## CdSe [Fm-3m]
DFT-HSE06 results
calculated max. energy gap near EF: 0.304 eV
calculated E_LUMO − E_HOMO: 0.304 eV
measured: CdSe (phase not stated): band gap = 1.74 eV (direct, approximate)

## LaIrRhSnP(100) surface [P4/nmm], 8.2 Å thick
vdW-DF2 results
remark: doubtful: it includes the strain energy of another functional's geometry
surface energy σ: 0.50 J/m²

## Hf3Zr4TiN8 [Cm], neutral Hf-on-Zr antisite (site 1 of 4), 48-atom cell
DFT-r2SCAN results
average displacement of first-nearest-neighbor atoms away from the defect site: -0.038 Å
maximum host-atom displacement: 0.039 Å

## Ge11Si5 [Cm], neutral germanium monovacancy (site 8 of 11), Ge-rich limit, 48-atom supercell
MACE-MPA-0 (machine-learned potential) results
remark: doubtful: a label or description may not fit the structure that was computed
defect formation energy: 1.98 eV

## Zn3Ta2O8 [C2/c], bismuth-on-zinc substitution (site 1 of 2), 1 out of 6
DFT-HSE06 results
remark: doubtful
substitutional energy: 3.70 eV

## NbMo3S6Se2 [Pm], Sb substituting for Se (next to 1 Mo and 2 Nb), 1 in 4
DFT-r2SCAN results
remark: doubtful: it includes the strain energy of another functional's geometry
substitutional energy: 1.90 eV

## Ag2SnBiTe4 [P2/m], W substituting for Bi, 1 in 4
DFT-r2SCAN results
remark: doubtful: a missing or small moment may come from starting with too little spin, or none
density of electronic states g(E) within roughly 0.4 eV on either side of the Fermi level: 0.302 states/eV per atom

## MgCoCuO3 [Pmn21]
PET-OMat-S (machine-learned potential) results
compression modulus: 60 GPa

## Sc2CrC2 [C2/m], V substituting for Cr, 1 in 6
DFT-HSE06 results
remark: doubtful: it includes the strain energy of another functional's geometry
substitutional energy: -1.46 eV

## γ-Sr2GeSe4, chlorine-on-selenium substitution (3-fold site), 1 out of 16
DFT (LDA) results
total magnetization of the cell: 0.999 Bohr magnetons
largest on-site spin moment: 0.225 Bohr magnetons

## Y5N(11-20) surface [R-3m], 5.2 Å thick
DFT-r2SCAN results
work function: 2.96 eV

## Ca3Pd2 [R-3]
DFT-r2SCAN results
unit cell dimension a: 8.922 Å
c-axis lattice parameter: 16.88 Å
measured: a = 8.939, c = 16.9 Å (hR45)

## MgMn2Cl6 [C2/m], neutral chlorine monovacancy (next to 2 Mg and 1 Mn), 36 atoms per supercell
DFT-r2SCAN results
remark: not the ground state; doubtful: the run may have ended in a false, metastable or unconverged electronic or spin state
calculated max. energy gap near EF: 2.133 eV
calculated E_LUMO − E_HOMO: 0.549 eV

## Ti2Rh [I4/mmm], silicon-on-titanium substitution, 1 out of 18
SOGGA results
substitutional energy: -0.81 eV

## MgO2 [Pa-3]
DFT-r2SCAN results
calculated max. energy gap near EF: 4.693 eV
calculated E_LUMO − E_HOMO: 4.693 eV
measured: MgO2 (Pa-3): optical gap = 4.41 eV (nanostructure, UV-Vis absorption)

## LaPtIn3 [I4mm], Hg substituting for In (9-fold site), 1 in 15
r2SCAN+D3(BJ)-ATM results
density of electronic states g(E) within roughly 0.4 eV on either side of the Fermi level: 0.447 states/eV per atom

## Cs2CaCd2S4 [C2/m], (010) surface, 4.2 Å film
DFT-r2SCAN results
surface energy σ: 0.49 J/m²

## rock salt InAs, neutral iron interstitial, In-rich limit, 32-atom supercell
MACE-MPA-0 (machine-learned potential) results
defect formation energy: -0.42 eV

## Mg3La3AuIn2 [P31m], Al substituting for In, 1 in 12
DFT-r2SCAN results
unit cell dimension a: 7.762 Å
c-axis lattice parameter: 4.753 Å
average distance from the dopant site to its 9 nearest neighbors: 3.215 Å
change in cell volume per atom: -0.386 %

## TaV2Ru(110) surface [F-43m], 8.6 Å thick
DFT-r2SCAN results
work function: 4.65 eV

## GeS2 [I-42d], Cd substituting for Ge, 1 in 10
AM05 results
total magnetization of the cell: 1.922 Bohr magnetons
largest on-site spin moment: 0.302 Bohr magnetons

## Al2TeSSe [Cc]
DFT (LDA) results
direction-averaged hole mass mh (harmonic mean): 0.522 m0

## RuNi3Al4(110) surface [P4/mmm], 10.4 Å thick
DFT-r2SCAN results
work function: 4.84 eV

## Mg3Sc4Al [P4/mmm], neutral magnesium monovacancy (14-fold site), supercell size: 32 atoms, reference: pure elements
PET-OMat-S (machine-learned potential) results
defect formation energy: 1.56 eV